HSE12s run on La-Au-Al compound LaAuAl (space group Imm2), (100) face, thickness t = 6.9 Å finished: work function = 3.47 eV
r2SCAN run on Ca4Ag4Bi3Sb (space group Pm) finished: mean nearest-neighbour (NN) distance of antimony for a coordination number of 9 = 3.096 angstrom, mean nearest-neighbour (NN) distance of bismuth for a coordination number of 9 = 3.144 angstrom
r2SCAN run on Ti-Ni compound Ti2Ni (space group Fd-3m), Ti-site vanadium (6-fold site), 1 out of 16 finished: substitution energy = 0.36 eV
SevenNet-l3i5+D3(BJ) (machine-learned potential) run on BaScCuTe3 (barium scandium copper telluride) (space group P21/m), (110) face, thickness t = 7.6 Å finished: surface energy γ = 0.54 J m⁻²
mTASK run on Sr2ScRuO6 (strontium scandium ruthenium oxide) (space group R-3) (remark: not the ground state) finished: maximum local spin moment = 2.184 μ_B [experiment: Sr2ScRuO6 (P21/c): ordered moment = 1.97 μB (for Ru, 3 K, neutron powder diffraction)]
HSEsol run on Ga2S2Te (space group Cc), (010) face, thickness t = 6.9 Å finished: E_vac − E_CBM = 4.15 eV
DSH run on Bi2Ge3O9 (space group P63/m), Be substituting for Bi, 1 in 4 (remark: doubtful: the moment doesn't fit the electron count, so bands are partly filled on this k-mesh) finished: calculated maximum bandgap in the neighbourhood of the Fermi energy = 5.130 eV, calculated E_LUMO − E_HOMO = 0.000 eV, total spin moment per cell = 0.500 μ_B, maximum local spin moment = 0.093 μ_B
r2SCAN run on WIrRh, (010) film, about 9 Å thick (on the ordered crystal's own axes), with Ru for the outermost Ir finished: calculated Eg = 0.00 eV
PBEsol run on KHS (space group R3m), (11-20) face, thickness t = 7.4 Å finished: E_vac − E_CBM = 1.73 eV
PBEsol run on Ca2Pd3AuSi4 (calcium palladium gold silicide) (space group P-4m2), neutral Pd vacancy (V_Pd) (site 1 of 3), 40 atoms/cell finished: average DOS within approximately ±0.4 eV of the Fermi level = 0.466 states/eV per atom
LDA run on In2NP (space group Pmm2), neutral In interstitial, 24-atom cell, from the pure elements (remark: doubtful: it includes the strain energy of another functional's geometry) finished: formation energy E_f = 2.58 eV
PBEsol+DMFT run on TaFe (space group Pm-3m), (110) surface, 8.6 Å film finished: maximum long-time d-shell magnetic moment in the paramagnetic phase = 0.586 μ_B, max. instantaneous d moment = 1.796 μ_B, ratio of the quasiparticle effective mass to the band mass = 1.540
PBEsol run on Mg-In-Sn-Bi compound MgInSnBi (space group P4mm), (110) face, thickness t = 12.2 Å finished: work function = 3.97 eV
HSE06 run on In2AlP3 (indium aluminum phosphide) (space group C2221), In-site Sn (Sn_In) (site 1 of 2), 1 out of 8 (remark: doubtful: it includes the strain energy of another functional's geometry) finished: substitution energy = 1.54 eV
optB88-vdW run on NiSn2 (space group Fm-3m) (remark: doubtful) finished: average DOS within approximately ±0.4 eV of the Fermi level = 0.452 states/eV per atom
HSE06 run on Sc4CoRu3C8 (space group I-42m) finished: ΔEf = -0.17 eV per atom